| Crystal | Space group | Case | Theory | Remark | Result | lab value |
|---|---|---|---|---|---|---|
| F | Fmmm | at 1 GPa | r²SCAN+D3(BJ) | without LO-TO splitting | highest phonon wavenumber at q = 0 (without LO–TO splitting) 1032 cm^-1 | - |
| 1T-PdSe2 | P-3m1 | +2% uniaxial strain along [0001] | SCAN | - | volume 20.6 Å³ per atom | unstrained PdSe2 (Pbca): volume 21.20 Å³/atom (diffraction) |